Simulation summary

crystal  symmetry  case  functional  remark  result  measured
Al1 P1 Si1  P3m1, trigonal  -4.5% strain applied along the [0001] axis  r2SCAN  -  unit-cell edge length a 3.896 Å; unit-cell parameter c 9.091 Å; density 2.392 g/cm3; avg. NN distance rNN 2.302 Å; minimum distance from Al to its nearest neighbors 2.299 Å; distance from Al to its farthest first-shell neighbor 2.403 Å  -
ordered Sc0.5Al0.5N  P-3m1, trigonal  -  r2SCAN  -  unit-cell edge length a 3.029 Å; unit-cell parameter c 14.87 Å; density 4.213 g/cm3; avg. NN distance rNN 2.132 Å  -
Nb1 Ti2 Zn1  Cmmm, orthorhombic  -  PBEsol  -  unit-cell edge length a 4.598 Å; lattice constant b 4.584 Å; unit-cell parameter c 6.054 Å; density 6.613 g/cm3; avg. NN distance rNN 2.744 Å; mean bond length at the Nb site for 8-fold coordination 2.745 Å  -
Pt3 S3 Se1 Te2  P3m1, trigonal  biaxial ε∥ = -1.2%, (0001) plane  r²SCAN+D3(BJ)  -  unit-cell edge length a 3.713 Å; unit-cell parameter c 15.51 Å; density 9.108 g/cm3; avg. NN distance rNN 2.500 Å; minimum distance from Te to its nearest neighbors 2.607 Å; distance from Te to its farthest first-shell neighbor 2.612 Å  -
antiperovskite La3AlC  -  -  r2SCAN  -  unit-cell edge length a 5.217 Å; density 5.330 g/cm3; avg. NN distance rNN 2.825 Å; mean bond length at the C site for 6-fold coordination 2.608 Å  -
ordered Ga0.875Al0.125S  P3m1, trigonal  +1% strain applied along the [11-20] axis  r²SCAN+D3(BJ)  -  unit-cell edge length a 3.578 Å; unit-cell parameter c 31.07 Å; density 3.696 g/cm3; avg. NN distance rNN 2.323 Å; minimum distance from S to its nearest neighbors 2.306 Å; distance from S to its farthest first-shell neighbor 2.336 Å  -
3R-WS2  -  +1.2% strain applied along the [1-100] axis  rev-vdW-DF2  -  unit-cell edge length a 3.200 Å; unit-cell parameter c 18.49 Å; density 7.588 g/cm3; avg. NN distance rNN 2.417 Å; minimum distance from S to its nearest neighbors 2.417 Å; distance from S to its farthest first-shell neighbor 2.427 Å  unstrained WS2 (3R, R3m): density 7.73 g/cm³; unstrained WS2 (rhombohedral, R3m): a = 3.162, c = 18.5 Å
Ba1 O3 Zr1  I4/mcm, tetragonal  -  r2SCAN  -  unit-cell edge length a 5.944 Å; unit-cell parameter c 8.414 Å; density 6.178 g/cm3; avg. NN distance rNN 2.265 Å; minimum distance from Zr to its nearest neighbors 2.103 Å; distance from Zr to its farthest first-shell neighbor 2.103 Å  Ba1 O3 Zr1 (Pm-3m): density 6.26 g/cm³ (pycnometry)
Ba1 Ge1 P1 Rh2  I4mm, tetragonal  -  PBEsol  -  unit-cell edge length a 3.987 Å; unit-cell parameter c 12.66 Å; density 7.375 g/cm3; avg. NN distance rNN 2.545 Å  -
Ca1 N2 Zn2  P-3m1, trigonal  -  r2SCAN  -  unit-cell edge length a 3.448 Å; unit-cell parameter c 5.990 Å; density 5.355 g/cm3; avg. NN distance rNN 2.170 Å  a = 3.464, c = 6.01 Å (powder X-ray diffraction)
Cd1 O5 Si1 Sn1  C2/c, monoclinic  -2.4% strain applied along the [001] axis  r2SCAN  -  unit-cell edge length a 6.714 Å; lattice constant b 8.777 Å; unit-cell parameter c 7.096 Å; density 5.878 g/cm3; avg. NN distance rNN 1.780 Å; distance from Cd to its farthest first-shell neighbor 2.447 Å  -
BaSrF2  R-3m  -1.5% biaxial strain in the (0001) plane  r2SCAN  -  unit-cell edge length a 4.382 Å; unit-cell parameter c 20.10 Å; density 3.918 g/cm3; avg. NN distance rNN 2.502 Å; minimum distance from Ba to its nearest neighbors 2.689 Å; distance from Ba to its farthest first-shell neighbor 2.689 Å  -
Na2 Rb1 Se4 Ta1  I-42m, tetragonal  -  r2SCAN  -  unit-cell edge length a 7.555 Å; unit-cell parameter c 8.938 Å; density 4.090 g/cm3; avg. NN distance rNN 2.678 Å; mean bond length at the Na site for 4-fold coordination 2.894 Å  -
Cd1 Pb1 S1 Se1  P-6m2, hexagonal  -  HSE06  -  unit-cell edge length a 4.056 Å; unit-cell parameter c 13.98 Å; density 7.181 g/cm3; avg. NN distance rNN 2.881 Å  -
In1 Tm2  P6_3/mmc, hexagonal  -  PBEsol  -  unit-cell edge length a 5.299 Å; unit-cell parameter c 6.746 Å; density 9.166 g/cm3; avg. NN distance rNN 3.164 Å; mean bond length at the Tm site for 11-fold coordination 3.412 Å  a = 5.274, c = 6.621 Å (diffraction)
Pt1 Si1 Ti1  F-43m, cubic  -  r2SCAN  -  unit-cell edge length a 5.870 Å; density 8.900 g/cm3; avg. NN distance rNN 2.542 Å; minimum distance from Pt to its nearest neighbors 2.542 Å; distance from Pt to its farthest first-shell neighbor 2.542 Å  -
Co1 Ga2  P4/mmm, tetragonal  biaxial ε∥ = -1%, (110) plane  r2SCAN  -  unit-cell edge length a 4.087 Å; unit-cell parameter c 2.598 Å; density 7.593 g/cm3; avg. NN distance rNN 2.421 Å; minimum distance from Co to its nearest neighbors 2.421 Å; distance from Co to its farthest first-shell neighbor 2.598 Å  -
Mg1 Pb2 Se3  P-3m1, trigonal  -  r2SCAN  -  unit-cell edge length a 4.188 Å; unit-cell parameter c 10.46 Å; density 7.064 g/cm3; avg. NN distance rNN 2.935 Å  -
In2 Mo1 O8 Sb1  Cmmm, orthorhombic  -  r2SCAN  not the ground state  unit-cell edge length a 6.656 Å; lattice constant b 6.854 Å; unit-cell parameter c 6.403 Å; density 6.541 g/cm3; avg. NN distance rNN 1.987 Å  -
ordered Mg0.4Cd0.6S  Imm2, orthorhombic  biaxial ε∥ = +1%, (100) plane  r2SCAN  -  unit-cell edge length a 4.056 Å; lattice constant b 20.68 Å; unit-cell parameter c 5.843 Å; density 3.700 g/cm3; avg. NN distance rNN 2.497 Å; minimum distance from Cd to its nearest neighbors 2.546 Å  -
InAl3As4  P3m1  -  r2SCAN  -  unit-cell edge length a 4.077 Å; unit-cell parameter c 13.45 Å; density 4.250 g/cm3; avg. NN distance rNN 2.480 Å  -
LaPdSn  P-62m  +1.5% uniaxial strain along [11-20]  r2SCAN  -  unit-cell edge length a 7.711 Å; unit-cell parameter c 4.191 Å; density 8.328 g/cm3; avg. NN distance rNN 2.958 Å; minimum distance from La to its nearest neighbors 3.125 Å; distance from La to its farthest first-shell neighbor 3.508 Å  -
Cl2 Li1 O4 Sb3  Amm2, orthorhombic  biaxial ε∥ = +1%, (100) plane  HSE06  -  unit-cell edge length a 5.274 Å; lattice constant b 5.344 Å; unit-cell parameter c 11.94 Å; density 5.003 g/cm3; avg. NN distance rNN 2.317 Å; minimum distance from Li to its nearest neighbors 2.067 Å  -
Al1 Mn1  Pm-3m, cubic  biaxial ε∥ = -1%, (111) plane  r2SCAN  -  unit-cell edge length a 3.018 Å; density 4.950 g/cm3; avg. NN distance rNN 2.607 Å; minimum distance from Al to its nearest neighbors 2.607 Å; distance from Al to its farthest first-shell neighbor 2.633 Å; out-of-plane strain normal to (111) 0.128 %  unstrained Al1 Mn1 (CsCl type, Pm-3m): a = 2.98 Å; unstrained Al1 Mn1 (τ (L1_0), P4/mmm): density 5.2 g/cm³
Mg3ZnO4  P4/nmm  -  r2SCAN  -  unit-cell edge length a 2.984 Å; unit-cell parameter c 16.86 Å; density 4.476 g/cm3; avg. NN distance rNN 2.098 Å  -
Mg2 Na2 P1 Sb1  P4mm, tetragonal  -  PBEsol  -  unit-cell edge length a 4.445 Å; unit-cell parameter c 7.284 Å; density 2.854 g/cm3; avg. NN distance rNN 2.802 Å  -
Al4 Ir1 Rh2  Cmmm, orthorhombic  -  r2SCAN  -  unit-cell edge length a 5.777 Å; lattice constant b 8.468 Å; unit-cell parameter c 4.213 Å; density 8.154 g/cm3; avg. NN distance rNN 2.558 Å  -
Cu2Sb-type MnAlGe  P4/nmm  -  r2SCAN  -  unit-cell edge length a 3.859 Å; unit-cell parameter c 5.977 Å; density 5.767 g/cm3; avg. NN distance rNN 2.521 Å; minimum distance from Mn to its nearest neighbors 2.561 Å; distance from Mn to its farthest first-shell neighbor 2.728 Å  a = 3.91, c = 5.943 Å (tetragonal, X-ray diffraction), density 5.65 g/cm³ (tetragonal)
CaLa2TiO6  R-3  -  HSE06  -  unit-cell edge length a 5.845 Å; unit-cell parameter c 13.75 Å; density 5.653 g/cm3; avg. NN distance rNN 2.074 Å  -
Mo1 N5 Ta2 W2  P3m1, trigonal  -  PBEsol  -  unit-cell edge length a 2.882 Å; unit-cell parameter c 14.27 Å; density 14.49 g/cm3; avg. NN distance rNN 2.177 Å; minimum distance from N to its nearest neighbors 2.148 Å; distance from N to its farthest first-shell neighbor 2.223 Å  -
Al1 In1 N3 Sc1  P3m1, trigonal  at 4 GPa  r2SCAN  -  unit-cell edge length a 3.111 Å; unit-cell parameter c 7.601 Å; density 5.964 g/cm3; avg. NN distance rNN 2.165 Å; minimum distance from In to its nearest neighbors 2.264 Å; distance from In to its farthest first-shell neighbor 2.298 Å  -
wolframite-type ScTaO4  P2/c  +1.5% biaxial strain in the (010) plane  HSE06  -  unit-cell edge length a 4.873 Å; lattice constant b 5.607 Å; unit-cell parameter c 5.185 Å; density 6.798 g/cm3; avg. NN distance rNN 1.961 Å; minimum distance from Sc to its nearest neighbors 2.099 Å  -